Simulation summary

KEuSiS4 (P21)
functional: LDA
heat of formation: -1.4 eV per atom

full-Heusler Ni2MnSn
functional: revPBE
heat of formation: -0.2 eV per atom
measured: formation enthalpy -119 kJ/mol (give or take 0.03, by high-temperature direct reaction calorimetry)

NiAs-type manganese arsenide
functional: PBE
heat of formation: -0.2 eV per atom
measured: formation enthalpy -56.9 kJ/mol (298.15 K)

orthorhombic SiSe2 (Ibam)
functional: BLYP
remark: it relaxed far from the starting structure
heat of formation: -0.5 eV per atom
measured: formation enthalpy -180 kJ/mol (298 K, thermochemical tables)

lanthanum rhodate (Pnma, #62)
functional: r2SCAN
heat of formation: -2.4 eV per atom

witherite (barium carbonate) (Pnma, #62)
functional: LAK
heat of formation: -2.5 eV per atom
measured: formation enthalpy -1219 kJ/mol, or -2.527 eV/atom (witherite, 298 K)

silicon tetraiodide (Pa-3, #205)
functional: HSE06
heat of formation: -0.5 eV per atom
measured: formation enthalpy -45.3 kcal/mol, or -0.393 eV/atom (298 K)

cesium palladium selenide (Cs2PdSe8) (I4_1/acd, #142)
functional: optB88-vdW
heat of formation: -0.5 eV per atom

La3CuGeSe7 (P63)
functional: vdW-DF3-opt2
heat of formation: -1.4 eV per atom

NaCaB5O6(OH)6·5H2O (P-1, #2)
functional: r2SCAN
heat of formation: -1.7 eV per atom

V2C (Pbcn)
functional: revPBE+D3
heat of formation: -0.5 eV per atom
measured: V2C (phase not stated): formation enthalpy -147.28 kJ/mol (298 K)

B1 titanium carbide
functional: vdW-DF-cx
heat of formation: -1.0 eV per atom
measured: formation enthalpy -184 kJ/mol

yttrium gold germanide (YAuGe) (P6_3mc, #186)
functional: vdW-DF-cx
heat of formation: -0.9 eV per atom

spinel cobalt chromite
functional: r2SCAN+U
heat of formation: -2.1 eV per atom
measured: formation enthalpy -1430 kJ/mol (298 K, thermochemical tables)

scheelite-type barium tungstate (I4_1/a, #88)
functional: PBE+U
heat of formation: -2.8 eV per atom
measured: formation enthalpy -407 kcal/mol (298 K)

tetragonal TiRh
functional: RPBE
heat of formation: -0.7 eV per atom
measured: TiRh (phase not stated): formation enthalpy -143 kJ/mol (calorimetry at 1400 K, high-temperature mixing calorimetry)